DFT results

compound	symmetry	system	measured	method	remark	result
C3 Hf2 N1 Zr2	R3m	-	-	GGA-PBE	-	formation enthalpy -1.21 eV atom⁻¹
titanium niobium silicide (TiNbSi2)	Pmmm	-1.5% uniaxial strain along [010]	-	GGA-PBEsol	-	electronic DOS in a window of about ±0.2 eV centered on the Fermi energy 0.580 states/eV per atom; mean Fermi speed 4.624 10⁵ m/s
Bi2 Co1 Ge1 O6	R3	-2.25% biaxial strain in the (0001) plane, other dimensions held	-	LDA+U	-	total magnetic moment per atom 0.30 μ_B/atom
hafnium zirconium molybdenum carbide (HfZrMo2C4)	C2/m	-2.4% biaxial strain in the (001) plane	-	GGA-PBEsol	-	electronic DOS in a window of about ±0.2 eV centered on the Fermi energy 0.294 states/eV per atom; E(ε) − E(0) 25.64 meV per atom; mean in-plane stress σ∥ (positive = tensile) -16.07 GPa
Au1 Cl6 Cs2 Sb1	P4/mmm	-	-	PET-MAD-S 1.6 (machine-learned potential)	-	elastic stiffness c44 6.60 GPa
cobalt iridium nickel silicide (CoIrNi2Si8)	R-3m	+2% uniaxial strain along [0001]	-	r²SCAN	doubtful: it includes the strain energy of another functional's geometry	E(ε) − E(0) 3.829 meV per atom
InGa3Te4	P3m1	on the lattice of InGa3Se4	-	PBE+D3(BJ)	without LO-TO splitting	highest Γ-point phonon frequency 320 cm^-1
ZrW2 intermetallic	Fd-3m	-1.2% biaxial strain in the (001) plane	unstrained ZrW2 (Fd-3m): volume 18.36 Å³/atom (diffraction)	EAM (force field)	-	volume 18.3 Å³/atom
InS	P63/mmc	-	-	GGA-PBE	-	electronic DOS in a window of about ±0.2 eV centered on the Fermi energy 0.338 states/eV per atom
SiFe2Al	Fm-3m	-	-	GGA-PBEsol	doubtful	electronic DOS in a window of about ±0.4 eV centered on the Fermi energy 0.657 states/eV per atom
magnesium cadmium zinc oxide (MgCdZnO3)	Imm2	-	-	GGA-PBE	-	longest O–X distance (X = first-shell neighbor) 2.221 Å
Cd10SSe9	Cm	-	-	GGA-PBE	doubtful: it includes the strain energy of another functional's geometry	formation enthalpy -0.60 eV atom⁻¹
ZrSiC2	P3m1	-	-	AM05	doubtful: it includes the strain energy of another functional's geometry	formation enthalpy -0.02 eV atom⁻¹
TaMnFe4 intermetallic	P-6m2	on the lattice of VMnFe4	-	GGA-PBE	-	total magnetic moment per atom 1.30 μ_B/atom
galena (lead sulfide)	Fm-3m	-0.75% biaxial strain in the (001) plane	-	optB86b-vdW	-	lowest optical phonon frequency at Γ (imaginary shown as negative) 70.15 cm^-1
RuCoAl2 intermetallic	P4/mmm	-	-	SevenNet-0 (machine-learned potential)	-	lowest optical phonon frequency at Γ (imaginary shown as negative) 116.9 cm^-1